DFT results

Formula	Space group	Functional	Remark	Result	experiment
carborundum	Imm2, no. 44	SevenNet-0 (machine-learned potential)	-	shear modulus (Hill average) 88.01 GPa; Young's modulus (Hill average) 220.4 GPa; Poisson's ratio (Hill average) 0.252; longitudinal speed of sound in a polycrystal 9.153 km/s; transverse speed of sound in a polycrystal 5.269 km/s; elastic Debye temperature 795.5 K	SiC (3C, F-43m): Debye temperature = 1200 K (quoted as acoustic-phonon Debye temperature, approximate); SiC (6H, P63mc): Poisson's ratio = 0.17; SiC (hexagonal, P63mc): Young's modulus = 480 GPa (293 K); SiC (phase not stated): shear modulus = 168 GPa (298 K), longitudinal speed of sound = 12200 m/s (ceramic, density 3.1 g/cm3, acoustic microscopy pulse echo), transverse speed of sound = 7.74 km/s (ceramic, SiC-B grade, density 3.23 g/cm3)
siderite (FeCO3)	R-3c	PBE	not the ground state	density 3.891 g/cm³; mean distance to the nearest neighbour 1.469 Å; lattice constant a 4.721 Å; lattice constant c 15.37 Å; mean distance from the Fe site to its 6 nearest neighbours 2.151 Å	density = 3.96 g/cm³ (siderite, pure FeCO3), a = 4.686, c = 15.383 Å (diffraction)